{"formula": "Sb₂AsS₂", "sg": "#12", "case": "at 3 GPa", "xc": "SCAN+rVV10", "average DOS within approximately ±0.2 eV of the Fermi level [states/eV per atom]": 0.014}
{"formula": "TaPd₃", "sg": "#166", "xc": "DFT-HSE06", "average DOS within approximately ±0.4 eV of the Fermi level [states/eV per atom]": 1.125}
{"formula": "MgGeP₂O₈", "sg": "#12", "case": "+2% axial strain along [001] at fixed cross-section", "xc": "DFT-PBEsol", "remark": "without LO-TO splitting", "highest phonon wavenumber at q = 0 (without LO–TO splitting) [cm⁻¹]": 1213}
{"formula": "GeBiSe₃", "sg": "#148", "xc": "rVV10", "volume per atom [Å³/atom]": 28.6}
{"formula": "hexagonal Ga₂S₃", "xc": "DFT-PBEsol", "remark": "without LO-TO splitting", "highest phonon wavenumber at q = 0 (without LO–TO splitting) [cm⁻¹]": 394, "experiment": "Ga2S3 (Cc): highest zone-centre phonon = 407 cm⁻¹ (powder, Raman scattering)"}
{"formula": "Mg4NbSO4", "sg": "I4/m", "xc": "MACE-MPA-0 (machine-learned potential)", "volume per atom [Å³/atom]": 11.6}
{"formula": "Ti2CuAl", "sg": "Amm2", "xc": "DFT-PBEsol", "remark": "without LO-TO splitting", "highest phonon wavenumber at q = 0 (without LO–TO splitting) [cm⁻¹]": 380}
{"formula": "TaWMo₄", "sg": "#65", "case": "(010) plane strained biaxially by -2%", "xc": "DFT-r2SCAN", "average DOS within approximately ±0.2 eV of the Fermi level [states/eV per atom]": 0.444, "strain energy [meV atom⁻¹]": 22.10, "average of the two in-plane principal stresses (tension taken as positive) [GPa]": -11.46}
{"formula": "Be₃ZnSe₄", "sg": "#215", "case": "(110) plane strained biaxially by +1.5%, remaining dimensions unchanged", "xc": "M05-2X", "computed smallest valence-to-conduction band gap at the same k-point [eV]": 5.663}
{"formula": "Cs₂SrCdCl₆", "sg": "#225", "case": "(110) plane strained biaxially by +1.6%", "xc": "r2SCAN+D4", "total (electronic + ionic) dielectric constant": 11.0}
{"formula": "VNi2", "sg": "Cmcm", "case": "on the lattice of NbNi2", "xc": "DFT-HSE06", "computed energy gap [eV]": 0.00}
{"formula": "Cd₂MnI₅Cl", "sg": "#8", "case": "under uniaxial strain of -1.5% in the [100] direction", "xc": "r2SCAN+rVV10", "largest atomic spin magnetic moment [μ_B]": 4.515, "strain energy [meV atom⁻¹]": 0.935, "longitudinal stress in uniaxial tension (+) or compression (−) [GPa]": -0.598}